Computed values

NNbO (C2/m, no. 12) by r2SCAN → calculated direct band gap 2.17 eV; vs experiment: NNbO (P21/c): optical gap = 2.1 eV (at an unstated temperature, on a film)
K2Au2SnS4 (P-1) by HSE06 → calculated direct band gap 2.91 eV, bandgap calculated with spin–orbit coupling (SOC) 2.61 eV, calculated minimum direct band gap with spin-orbit coupling 2.83 eV; vs experiment: band gap = 2.78 eV